DFT results

AlPN₂ (No. 187) was studied in r²SCAN, where its DOS near E_F (about ±0.2 eV) equals 0.360 states/eV per atom.
PbZrBr6 (P312) was studied in SevenNet-l3i5+D3(BJ) (machine-learned potential), where its G_VRH equals 3.68 GPa, its modulus of elasticity (Hill average) equals 9.89 GPa, its elastic tensor component C11 equals 18.45 GPa, its elastic tensor component C12 equals 10.68 GPa, its elastic tensor component C13 equals 4.33 GPa and its elastic tensor component C33 equals 19.00 GPa.
ZrMoN₂ (No. 187) was studied in LAK, where its V/N equals 11.3 Å³/atom.
Within PBE+U, Ti₃NiTlO₈ (No. 8) is found to have a maximum site-projected spin moment of 1.760 μB.
Within DFT-LDA, SnZnCd₃Pt₃ (No. 25) is found to have an enthalpy of formation of -0.18 eV atom⁻¹.
Within GGA-PBE, Os₂ScY₄Mg (No. 166) is found to have a DOS near E_F (about ±0.2 eV) of 0.828 states/eV per atom.
In experiments on CuTi (P4/nmm), the volume is 14.22 Å³/atom (diffraction). Within GGA-PBEsol, gamma-CuTi (No. 129) is found to have a V/N of 13.8 Å³/atom.
When ScP (Fm-3m) at ambient pressure is measured, the volume is 18.74 Å³/atom (diffraction). rock-salt ScP (No. 225) (at 16 GPa) was studied in GGA-PBE, where its V/N equals 16.5 Å³/atom.
Within r²SCAN, Al2NP (P3m1) (+1% biaxial strain in the (0001) plane) is found to have a lowest zone-centre optic mode frequency (negative when imaginary) of 160.3 1/cm.
Within GGA-PBE, Sn3Bi2 (Pn-3m) (+4.5% uniaxial strain along [111], other dimensions held) is found to have a mean nearest-neighbour distance of 3.213 Å, a shortest Bi–X distance (X in the first shell) of 3.211 Å and a longest Bi–neighbour distance in the first coordination sphere of 3.234 Å.
Mo₂Re₂TaP₅ (No. 38) (at 7.5 GPa) was studied in GGA-PBE, where its lattice constant a equals 3.164 Å, its b equals 3.224 Å, its unit-cell edge length c equals 27.91 Å, its D_calc equals 10.50 g/cc, its mean nearest-neighbour distance equals 2.436 Å and its shortest Ta–X distance (X in the first shell) equals 2.469 Å.
Within GGA-PBE, TiSiC₂ (No. 186) is found to have an elastic tensor component C33 of 353.9 GPa, an elastic tensor component C44 of 39.44 GPa, a VRH Poisson's ratio of 0.314, a polycrystalline P-wave velocity of 8.930 km/s, a S-wave velocity of the polycrystalline material of 4.648 km/s and a Debye temperature derived from elastic moduli of 679.5 K.